Computed values

| formula | symmetry | case | measured | method | remark | result |
|---|---|---|---|---|---|---|
| CrSiTe3 | R-3 | +2.4% uniaxial strain along [1-100] | unstrained CrSiTe3 (layered rhombohedral, R-3): ordered moment 2.86 μB (single crystal, for Cr, 2 K, dc magnetization) | MS1 | - | largest spin moment on one atom 3.148 μB |
| BeMn4Se2Te3 | No. 8 | lattice fixed to that of BeCd4Se2Te3 | - | DFT-r2SCAN | - | largest spin moment on one atom 4.633 μB |
| K2VI3F | No. 71 | - | - | DFT-r2SCAN | - | largest spin moment on one atom 2.411 μB |
| Ca2NiN2 | No. 139 | - | - | AK13 | - | largest spin moment on one atom 1.057 μB |
| MnTiF6 | No. 225 | - | - | DD-r2SCANH | - | largest spin moment on one atom 4.526 μB |
| CdI2-type VI2 | No. 164 | uniaxial strain ∥ [1-100]: +3%, transverse dimensions constant | - | r2SCAN+rVV10 | - | largest spin moment on one atom 2.824 μB; energy relative to the unstrained cell 5.468 meV/atom; uniaxial stress, positive in tension 1.782 GPa |
| CuV2O6 | P-1 | - | ordered moment 0.7 μB (triclinic, for Cu, 0 K, powder neutron diffraction with NMR extrapolation) | HSEsol | - | largest spin moment on one atom 0.739 μB |
| MnWO4 | No. 2 | - | MnWO4 (P2/c): ordered moment 4.6 μB (for Mn, at a low temperature, by neutron powder diffraction, on a polycrystal) | DFT-PBEsol | not the ground state; doubtful: two programs disagree under PBEsol | largest spin moment on one atom 4.095 μB |
| Sr2Mn3As2O2 | No. 119 | - | Sr2Mn3As2O2 (I4/mmm): ordered moment 3.5 μB (for Mn, 4 K, neutron powder diffraction) | HISS | - | largest spin moment on one atom 4.471 μB |
| Cs2MnF2Cl4 | I4/mmm | - | - | PBEsol+U | - | largest spin moment on one atom 3.157 μB |
| Gd3ScO | No. 221 | - | - | sX-LDA | not the ground state | largest spin moment on one atom 7.195 μB |
| BaIrF6 | No. 166 | - | - | DFT-r2SCAN | doubtful: the cells may be in different spin or electronic states, so their differences needn't come from the stated change | largest spin moment on one atom 0.573 μB |
| GdCuO2 | P63/mmc | -1% biaxial strain in the (0001) plane | - | DFT-PBEsol | - | largest spin moment on one atom 6.839 μB; energy relative to the unstrained cell 1.822 meV/atom; mean in-plane stress, positive in tension -1.876 GPa |
| Ba2GdTaO6 | No. 225 | - | - | DD-r2SCANH | - | largest spin moment on one atom 6.929 μB |
| Cs2NiPdCoS4 | C2/m | - | - | N12 | - | largest spin moment on one atom 0.875 μB; energy of mixing from Cs2Pd2CoS4 and Cs2Ni2CoS4 in the Fmmm structure 0.672 meV/atom |
| Ni4SnSiO8 | F-43m | - | - | DFT (LDA) | - | largest spin moment on one atom 1.546 μB |